| formula | symmetry | system | method | remark | result | expt. |
|---|---|---|---|---|---|---|
| PrPdIn₅ | P4/mmm | - | r2SCAN | - | volume 24.3 Å³ per atom | - |
| YbAlO₃ perovskite | - | - | r2SCAN | the magnetic order is undecided | largest atomic moment 0.93 μB; magnetisation 0.23 T; lead of parallel spins over the best other order 1 meV per magnetic atom | saturation moment per atom = 0.76 μB (2 K, angle-dependent magnetisation at 5 T) |
| Tm₃Pd₂Hg₃ | P6̄2m | - | r2SCAN | 4f levels left out | calculated band gap 0.00 eV | - |
| CaSi₄O₉ | P6̄c2 | - | HSE06 | - | calculated band gap 6.25 eV | - |
| Sc₃Al₅O₁₂ (100) | Ia3̄d | - | r2SCAN | - | surface energy 1.82 J/m² | - |
| Na₂Ni(CN)₄·3H₂O | P1̄ | - | r2SCAN | - | elongation of the equilibrium shape 1.09; flatness of the equilibrium shape 2.14; share of the equilibrium shape on its main form of face 19 %; mean surface energy of the equilibrium shape 0.22 J/m²; formation energy of a 5 nm particle -0.528 eV per atom; sphericity of the equilibrium shape 0.80 | - |
| TiGeSb | P4/nmm | temperature: 1600 | PET-MAD | - | difference between the largest and the smallest expansion along the cell's axes, from 300 K to 1600 K, in dynamics under a universal potential 11.3 10⁻⁶/K | - |
| Sc₂Ni₂In | P4/mbm | - | PBEsol | - | bulk modulus 110 GPa | - |
| AgMg₂InSe₄ | Pmn2₁ | - | an optimally tuned hybrid (PBE-based) | - | tuned share of exact exchange at short range 35.2 %; spread of the Wannier function that it's tuned on 2.45 Å² | - |
| Cu₂HgSnTe₂S₂ | P1 | - | r²SCAN+rVV10 | - | density 6.35 g/cm³; energy above competing phases 56 meV/atom; cohesive energy 3.21 eV/atom | - |
| ordered Mg₀.₇₅Cd₀.₂₅Se | P4̄3m | - | HSE06 | - | calculated band gap 3.03 eV | - |
| Zr₂Be₁₇ | R3̄m | - | r2SCAN | - | net magnetic moment 0.00 μB per atom | - |
| Heusler Co₂ZrAl | - | - | r2SCAN | - | shear modulus 99 GPa; Young's modulus 244 GPa | - |
| ordered CdSe₀.₅S₀.₅ | P3m1 | - | r²SCAN+D4 | - | formation energy -0.77 eV per atom | - |
| CuZn₃AlS₅ | P1 | - | r²SCAN+rVV10 | - | density 3.92 g/cm³; energy above competing phases 10 meV/atom; cohesive energy 3.79 eV/atom | - |
| La₂Al₃Si | Pmm2 | - | r2SCAN | - | net magnetic moment 0.00 μB per atom | - |
| damiaoite (PtIn₂) | - | no spin | r2SCAN | - | density 10.74 g/cm³; cohesive energy 4.09 eV/atom; states at Fermi level 0.366 per eV per atom | PtIn2 (damiaoite, Fm-3m): density = 10.94 g/cm³ (given as specific gravity) |
| Ca₃Ag₂Al₇ (011̄5) | R3̄m | - | r2SCAN | - | work function 3.52 eV | - |
| As4S5 | P21/m | (11-1) surface | r²SCAN+rVV10 | - | surface energy 0.18 J/m² | - |
| LaAu2 | Imma | - | PBEsol | - | formation energy -0.78 eV per atom | - |
| FeAl | Pm3̄m | no spin | r2SCAN | - | shear modulus 118 GPa; Young's modulus 295 GPa | FeAl (Pm-3m): Young's modulus = 260 GPa |
| In₂Te₂S (130) | Imm2 | - | r2SCAN | - | surface energy 0.30 J/m² | - |
| ThMn₂Si₂ | I4/mmm | - | r2SCAN | - | elongation of the equilibrium shape 1; flatness of the equilibrium shape 1.21; mean surface energy of the equilibrium shape 1.51 J/m²; formation energy of a 5 nm particle -0.420 eV per atom; sphericity of the equilibrium shape 0.92 | - |
| Hf₂Ag (103) | I4/mmm | slab: large | r2SCAN | - | adsorption energy of F by r2SCAN -2.789 eV | - |
| NaLi₆Au₅ | Immm | - | r2SCAN | - | bulk modulus 46 GPa | - |
| FeCo₄Ga | C2/m | double counting: fixed, kelvin: 600 | r²SCAN+DMFT at 600 K with a fixed double counting | - | magnetic ions' share of the states at the poorer edge of the gap by DMFT, taken as 0 if there is no gap or a wide band sets it 0.00 % | - |
| Ti₂GeO₆ | Ibam | - | HSE06 | - | volume 19.7 Å³ per atom | - |
| Nd₄MgIr | F4̄3m | neutral V_Nd | r2SCAN | 4f moments left out | change of the net moment by a vacancy 0.00 μB | - |
| pyrite-type MgSe₂ | - | - | r²SCAN+rVV10 | - | hole mass in the lightest direction 0.84 mₑ; hole mass in the heaviest direction 0.84 mₑ; distance from the holes' edge to the other spin's 0.00 eV; holes' distance to the next band at their edge 0.40 eV | - |
| Heusler Ni2NbGa | Fm-3m | - | r2SCAN | - | density 8.90 g/cm³; energy above competing phases 44 meV/atom; cohesive energy 4.98 eV/atom; states at Fermi level 0.52 per eV per atom | - |
| NdFeO₃ (100) | Pnma | on: anion | r2SCAN | - | adsorption energy of H on an anion -0.45 eV | - |
| tetragonal TlInTe₂ | - | - | r²SCAN+rVV10 | - | formation energy -0.48 eV per atom | - |